First-principles data

Q: What does DFT-PBEsol give for GaAlSb2 in R3m (-1.2% biaxial strain in the (0001) plane)?
A: The atomic volume is 28.3 Å3/atom.

Task: estimate the rev-vdW-DF2 result for tetragonal MgB2GeN4 in I-42m (+1.2% [100] uniaxial strain).
Answer: atomic volume 8.7 Å3/atom

Q: What does DFT-PBEsol give for LiNbO3-type LiTaO3 ((0001) in-plane biaxial strain of +4.5%)?
A: The atomic volume is 11.2 Å3/atom.
Experiment gives unstrained LiTaO3 (R3c) a volume of 10.57 Å³/atom (293 K, diffraction).

Task: estimate the HISS+SOC result for Cs3Rb5S4 in Pm.
Answer: atomic volume 37.6 Å3/atom

Task: estimate the DFT (r2SCAN) result for tetragonal Sc2NbZn in P4/mmm ((100) in-plane biaxial strain of -2.4%).
Answer: atomic volume 18.9 Å3/atom

Task: estimate the rev-vdW-DF2 result for tetragonal Rb2TaSBr5 in I4mm.
Answer: atomic volume 31.7 Å3/atom

Task: estimate the SevenNet-0+D3(BJ) (machine-learned potential) result for SiSSe in C2/m (-4.5% biaxial strain in the (001) plane).
Answer: atomic volume 23.5 Å3/atom

Q: What does mBEEF give for NiAs-type PtSn in P63/mmc (+0.8% biaxial strain in the (11-20) plane)?
A: The atomic volume is 19.8 Å3/atom.
Experimentally, unstrained PtSn (P63/mmc) has a volume of 19.78 Å³/atom (diffraction).

Task: estimate the hybrid DFT (HSE06) result for Hf5Ru3 in P4/mmm.
Answer: atomic volume 18.1 Å3/atom

Q: What does HISS give for trigonal Ca3NbSn2O9 in P-3m1?
A: The atomic volume is 12.8 Å3/atom.

Q: What does DFT-PBEsol give for HfAgGe in P-6m2?
A: The atomic volume is 17.4 Å3/atom.

Q: What does DFT (r2SCAN) give for monoclinic Mo3WO12 in Cm ((001) in-plane biaxial strain of -1.2%)?
A: The atomic volume is 14.0 Å3/atom.

Q: What does DFT-PBEsol give for wurtzite MgSe in P63mc (+1.5% [11-20] uniaxial strain)?
A: The atomic volume is 26.3 Å3/atom.

Task: estimate the r²SCAN+SOC result for tetragonal LuAlSi in I41md.
Answer: atomic volume 19.1 Å3/atom

Task: estimate the PET-OMAD-S+D3(BJ) (machine-learned potential) result for monoclinic GaCl in C2/m.
Answer: atomic volume 25.3 Å3/atom

Task: estimate the DFT-PBEsol result for rhombohedral Hg5Se2Te3 in R3m.
Answer: atomic volume 32.3 Å3/atom